Simulation summary

At the HSE06 level, Ga1 In1 P2 (No. 65) (superlattice with 3/3 periodicity) shows a mean atomic volume of 24 Å³/atom.
According to HSE06, magnesium germanium arsenide (No. 122) has a direction-averaged hole mass mh (harmonic mean) of 0.204 m₀.
At the GGA-PBEsol level, TaNbCo8Cu2 (P-4m2) (1 + 1 superlattice) shows a R(589 nm) of 60.41 %, an index of refraction at 589 nm of 3.281 and an index of refraction at 193 nm of 0.985.
At the MACE-MPA-0 (machine-learned potential) level, Ti6CN2 (P-31m) shows a Voigt–Reuss–Hill shear modulus of 65.73 GPa, an aggregate Young's modulus Y (VRH) of 174.3 GPa, a single-crystal elastic constant C11 of 327.1 GPa, a single-crystal elastic constant C12 of 78.79 GPa, a single-crystal elastic constant C13 of 83.54 GPa and a single-crystal elastic constant C33 of 355.2 GPa.
At the optB86b-vdW level, CrB-type yttrium monosilicide shows a DOS within ~0.4 eV of EF of 0.553 states/eV per atom.
At the TASK level, silver(I,III) oxide (No. 12) shows a R(589 nm) of 37.95 %, an index of refraction at 589 nm of 1.705, an absorption index k at 589 nm of 1.917, an index of refraction at 193 nm of 1.408 and an absorption index k at 193 nm of 0.769.
At the MACE-MPA-0 (machine-learned potential) level, LaCoBi2 (P4/nmm) shows an E_f of -0.4 eV/atom.
According to HISS, Hf2 Ir1 Pd1 Si2 (No. 26) (superlattice with 1/1 periodicity) has a DOS within ~0.4 eV of EF of 0.359 states/eV per atom.
At the GGA-PBEsol level, Mn6CoNi (P-6m2) (1 + 1 superlattice) shows a ρ of 9.077 g/cc, a mean nearest-neighbour distance of 2.403 Å, a unit-cell edge length a of 2.446 Å, a c-axis lattice parameter of 15.79 Å, an average nearest-neighbor distance around Co (CN = 12) of 2.423 Å and an average nearest-neighbor distance around Ni (CN = 12) of 2.455 Å.
According to r²SCAN, tetragonal yttrium tantalate (No. 88) has an E_f of -3.6 eV/atom. Experiment gives YTaO4 (M' monoclinic, P2/c) a formation enthalpy of -2067 kJ/mol, or -3.571 eV/atom (powder, 298 K, oxide melt solution calorimetry with literature oxide enthalpies).
At the PET-OMat-S (machine-learned potential) level, Co1 Fe2 Pt3 (No. 123) shows a Voigt–Reuss–Hill shear modulus of 88.78 GPa, an aggregate Young's modulus Y (VRH) of 228.3 GPa, a single-crystal elastic constant C11 of 337.4 GPa, a single-crystal elastic constant C12 of 48.12 GPa, a single-crystal elastic constant C13 of 138.8 GPa and a single-crystal elastic constant C33 of 272.4 GPa.
At the RPA@r²SCAN level, SrMgPH (P-6m2) (remark: doubtful: the cell's symmetry or starting geometry may have kept it from a lower structure) shows an E_f of -0.9 eV/atom.